DFT results

Q: What does vdW-DF-cx give for MnRuBi4 (P2/m)?
A: The N(E) within ~0.4 eV of EF is 0.672 states/eV per atom, the spin polarisation near the Fermi level is -21.51 % and the max. atomic spin moment ms is 3.616 μB.

Task: estimate the r²SCAN+D3(BJ)-ATM result for Ba1 Ga4 Pd3 (No. 123).
Answer: N(E) within ~0.4 eV of EF 0.421 states/eV per atom

Task: estimate the HSE12s+SOC result for the La1 Rh1 Si2 (001) surface (No. 63) (film thickness 8.4 Å).
Answer: calculated electronic band gap 0.00 eV
Experiment gives bulk La1 Rh1 Si2 (oC16 (CeNiSi2 type), Cmcm) a band gap of 0 eV (a metal, no gap).

Q: What does DFT-r2SCAN give for Mn3 O8 Te1 (No. 3)?
A: The unit-cell edge length a is 4.504 Å, the cell length b is 5.510 Å and the unit-cell parameter c is 4.941 Å.

Task: estimate the DFT (LDA) result for the neutral Ba vacancy (V(Ba)) (site 2 of 2) in Ba2 In2 O5 (No. 15) (36-atom supercell) (remark: doubtful: the moment doesn't fit the electron count, so bands are partly filled on this k-mesh).
Answer: calculated widest band gap in the vicinity of the Fermi level 0.787 eV and calculated E_gap (HOMO-LUMO) 0.000 eV
Measurements on Ba2 In2 O5 (Ima2) find an optical gap of 2.94 eV (at an unstated temperature, by diffuse reflectance spectroscopy, on a polycrystal).

Q: What does DFT-r2SCAN give for Cl incorporated on the Sb sublattice (Cl(Sb)) in Al1 Sb1 (substitution level 1/16)?
A: The ΔE_sub is 1.82 eV.

Task: estimate the DFT-PBEsol result for La2Au3AgAl4 (C222).
Answer: N(E) within ~0.4 eV of EF 0.548 states/eV per atom

Task: estimate the MS0 result for Pb substituting for Ti (site 1 of 7) in Ti7WC6N2 (Pm) (1 in 14) (remark: doubtful: it includes the strain energy of another functional's geometry).
Answer: ΔE_sub 9.47 eV